First-principles data

With mBJ, we obtain for trigonal Al2 La1 Lu1 O6 (P-3m1) (external pressure of 3 GPa) a hole mass (harmonic mean over directions) of 3.284 m_e. With LDA, we obtain for monoclinic Cr1 O1 Pd1 Se1 (Pm) a volume of 13.5 Å³ per atom. Calculations on orthorhombic gadolinium scandium oxide (ε_[100] = +3%, uniaxial) with PBE yield a longest distance from Sc to its first shell of neighbours of 2.163 Å and a mean transverse strain of -0.946 %. Calculations on CoNiCu (I4mm) (+1% uniaxial strain along [110]) with PBE yield a density of states within about 0.2 eV of the Fermi level of 0.850 states/eV per atom, a mean Fermi velocity of 3.276 10⁵ m/s, a spin polarisation near the Fermi level of -64.52 % and a largest spin moment on one atom of 1.672 μB. With LDA, we obtain for CdI2-type hafnium(IV) sulfide ((0001) plane strained biaxially by -3%) (remark: without LO-TO splitting) a top optical phonon of 358 cm⁻¹. In the lab, unstrained HfS2 (1T, P-3m1) shows a highest zone-centre phonon of 340.2 cm⁻¹ (300 K, Raman scattering). With GFN1-xTB (tight binding), we obtain for orthorhombic Al2 As3 Ga1 (Imm2) (external pressure of 6 GPa) a volume of 20.8 Å³ per atom. With Stillinger-Weber (force field), we obtain for a sheet of WMoS4 (-0.5% biaxial strain in its plane) an energy relative to the unstrained cell of 0.641 meV/atom and a mean in-plane stress, positive in tension of -0.742 N/m. With PBE+D3(BJ), we obtain for monoclinic Mo1 Re1 S2 Te2 (Pm) a shortest distance from Re to its first shell of neighbours of 2.340 Å and a longest distance from Re to its first shell of neighbours of 2.856 Å. With r2SCAN, we obtain for trigonal Nb3 O9 Pb2 Sn1 (P-3m1) ((0001) plane strained biaxially by +1.6%) a volume of 13.4 Å³ per atom. Calculations on monoclinic H2 K1 Na1 O2 (Pm) with HSE06@PBE yield a theoretical smallest direct gap of 4.655 eV. With PET-OMAD-S (machine-learned potential), we obtain for SnCd3Zn3Se7 (R3m) a volume of 26.4 Å³ per atom. With LDA, we obtain for rock salt tantalum(IV) carbide (Fm-3m) (ε_[111] = -1%, uniaxial) a density of states within about 0.2 eV of the Fermi level of 0.324 states/eV per atom and a mean Fermi velocity of 9.299 10⁵ m/s. Calculations on LiCrS2 (C2/m) with LDA (remark: doubtful) yield a mean electron mass of 0.62 electron masses. Calculations on MoSeTe (R3m) (+4.5% shear strain between [1-100] and [0001]) with r2SCAN+D3(BJ)-ATM yield a lowest optical phonon at the zone centre (negative if imaginary) of 139.3 cm⁻¹, a mean electronic relative permittivity of 14.49 and a long-wavelength refractive index (mean over directions) of 3.806. With PET-OMat-S (machine-learned potential), we obtain for RuCoSi4 (R-3m) (at 3 GPa) a volume of 13.8 Å³ per atom. With PBEsol, we obtain for trigonal C2 Si7 Sn3 (P3m1) (external pressure of 2 GPa) a density of states within about 0.4 eV of the Fermi level of 0.225 states/eV per atom.